According to r²SCAN, BaMoSe3 in Pm-3m has an enthalpy of formation of -1.02 eV/atom.

At the SevenNet-0 (machine-learned potential) level, NaBrF in I4/mmm shows an enthalpy of formation of -1.76 eV/atom.

According to PBEsol, FePbGe in Ima2 has an enthalpy of formation of 0.19 eV/atom.

According to r2SCAN+rVV10, TiSn3S7Te in P3m1 has an enthalpy of formation of -0.71 eV/atom.

At the PET-OMAD-S (machine-learned potential) level, Zn4As in Pm-3m shows an enthalpy of formation of 0.56 eV/atom.

According to r²SCAN, MoNb2C in Cmcm has an enthalpy of formation of -0.07 eV/atom.

According to AM05, Cd2SnSSe2 in P-3m1 has an enthalpy of formation of -0.51 eV/atom.

At the PET-OMat-S (machine-learned potential) level, TaPd3 in Pmmn shows an enthalpy of formation of -0.50 eV/atom. In experiments on TaPd3 (I4/mmm), the formation enthalpy is -144.4 kJ/mol (direct synthesis calorimetry at 1473 K).

At the PET-OMat-S (machine-learned potential) level, Mn2FeGa3 in P4/mmm shows an enthalpy of formation of -0.11 eV/atom.

At the LDA level, FePt5 in Cmmm (remark: doubtful: it includes the strain energy of another functional's geometry) shows an enthalpy of formation of -0.11 eV/atom.

At the r²SCAN level, V2Al in Cmcm shows an enthalpy of formation of -0.20 eV/atom.

According to LAK, Ga3Al2SbN3As3 in P31m (remark: doubtful: it includes the strain energy of another functional's geometry) has an enthalpy of formation of -0.04 eV/atom.

At the HSE06 level, BaMgAsO4F in C2/c shows an enthalpy of formation of -2.60 eV/atom.

At the LDA level, KFeAlH6 in P312 (remark: doubtful: it includes the strain energy of another functional's geometry) shows an enthalpy of formation of -0.35 eV/atom.

At the r²SCAN level, Zn7S3Te4 in R3m shows an enthalpy of formation of -0.67 eV/atom.

According to PET-OMat-S (machine-learned potential), ZrSi2 in P6222 has an enthalpy of formation of -0.51 eV/atom. Experimentally, ZrSi2 (C49, Cmcm) has a formation enthalpy of -151 kJ/mol (298 K).

At the PBEsol level, Rb2Li4UO6 in P-3m1 shows an enthalpy of formation of -2.16 eV/atom.

According to PBEsol, FeAlGe in I4mm has an enthalpy of formation of -0.23 eV/atom.

According to optPBE-vdW, PdPtBi2O8 in P2/m (remark: doubtful: it includes the strain energy of another functional's geometry) has an enthalpy of formation of -0.83 eV/atom.

At the MACE-MPA-0 (machine-learned potential) level, LiZrPtIn in P4/nmm shows an enthalpy of formation of -0.62 eV/atom.

According to SevenNet-l3i5 (machine-learned potential), CaBiF6 in P-3 (remark: doubtful) has an enthalpy of formation of -2.69 eV/atom.

At the LDA level, IrTl2PO8 in Cmmm (remark: doubtful: it includes the strain energy of another functional's geometry) shows an enthalpy of formation of -1.23 eV/atom.

At the r²SCAN level, WC in I41/amd shows an enthalpy of formation of 0.36 eV/atom. In the lab, WC (P-6m2) shows a formation enthalpy of -38.09 kJ/mol (298 K).

According to BEEF-vdW, NaAc2FeO6 in Fm-3m (remark: not the ground state) has an enthalpy of formation of -2.45 eV/atom.